DFT results

We ran PET-OMat-S (machine-learned potential) on ScCrFeCoO6 (space group R3) and found that its shear modulus (Hill average) is 90.91 GPa, its Young's modulus (Hill average) is 234.2 GPa, its elastic constant C11 is 313.7 GPa, its elastic constant C12 is 146.0 GPa, its elastic constant C13 is 124.1 GPa and its elastic constant C33 is 255.4 GPa. We ran revPBE on W3Re (space group R-3m) and found that its theoretical band gap is 0.00 eV. In experiments on W3Re (A15, Pm-3n), the band gap is 0 eV (a metal, no gap). When the (0001) facet of ilmenite-type lithium metatantalate (9.7-Å-thick slab) is calculated with DFT (PBE), the mean distance to the nearest neighbour is 1.946 Å, the distance between the film's outermost nuclei is 7.855 Å and the shortest distance between two atoms is 1.914 Å. We ran DFT (PBEsol) on a cadmium substitutional on gallium in ordered Ga0.25Al0.75P0.75As0.25 (space group Pmm2) (substitution level 1/4) (remark: doubtful: it includes the strain energy of another functional's geometry) and found that its substitution energy is 1.52 eV. We ran HSEsol on an indium substitutional on silicon (site 3 of 3) in ordered Sn0.25Si0.25Ge0.5 (space group P3m1) (substitution level 1/9) (remark: doubtful: the step to a band edge, which was taken from another method's bands, may not hold here) and found that its theoretical gap between filled and empty levels is 0.000 eV. We ran DFT (PBEsol) on a neutral missing fluorine atom in TaTeF2 (space group P4/mmm) (supercell size: 32 atoms) and found that its mean outward shift of the defect site's first shell of neighbours is -0.766 Å and its largest shift of a host atom is 0.766 Å. When zinc-blende germanium carbide is calculated with PET-OMat-S (machine-learned potential), the energy of mixing from C and Ge in the Fd-3m structure is 366.4 meV/atom. We ran DFT (r2SCAN) on a (010) film of Fe2Co (about 8 Å thick ({110} on the underlying cubic axes), with Mn for the outermost Fe) and found that its work function is 4.69 eV. We ran DFT (PBE) on the (001) facet of ordered Ta0.2Nb0.8N (space group I4/m) (6.5-Å-thick slab) (remark: doubtful) and found that its density of states within about 0.2 eV of the Fermi level is 0.647 states/eV per atom. When Mg6AsP2Br3 (space group R32) is calculated with DFT (PBEsol), the bulk modulus is 45 GPa. When mercury(II) telluride (space group F-43m) is calculated with DFT (PBEsol), the volume is 34.4 Å³/atom. When it is measured, the volume is 34.01 Å³/atom (diffraction). When a two-dimensional (2D) nanosheet of boron nitride (space group P-6m2) (2-layer slab) is calculated with DFT (PBEsol) (remark: doubtful), the electron affinity is 1.57 eV. Measurements on BN (cubic, F-43m) find an electron affinity of -0.3 eV.